Calculated properties

compound; symmetry; case; expt.; theory; E_vac − E_F [eV]
SnPd2Tb; Fm-3m, cubic; (331) slab; -; r²SCAN; 3.3
CuZr2As; P2_1/m, monoclinic; (012) slab; -; r²SCAN; 3.9
thorium digermanide; Cmmm, orthorhombic; (130) slab; -; r2SCAN+rVV10; 4.0
CaSc2Au3; P4/mmm; (111) surface; -; r²SCAN; 3.2
tr6-calcium digermanide; -; (10-17) slab; -; r2SCAN+rVV10; 3.9
CuNb4Si; P4/mcc, tetragonal; (101) slab; -; r²SCAN; 4.0
Mg5NbRh6; P-3m1; (11-22) surface; -; r²SCAN; 3.9
CrB-type AlHf; Cmcm, orthorhombic; (011) slab; -; r²SCAN; 3.9
Sn2Rh2Ti; P-3m1, trigonal; (0001) slab; -; r²SCAN; 4.1
Ga5FeU; P4/mmm, tetragonal; (111) slab; -; r²SCAN; 3.9
SnSe2; I4/mcm; (110) surface; SnSe2 (1T (CdI2-type), P-3m1): work function 5.35 eV (film, (001) face, UPS); r2SCAN+rVV10; 4.2
PrPt2Si; Pnma; (011) surface; -; r²SCAN; 2.6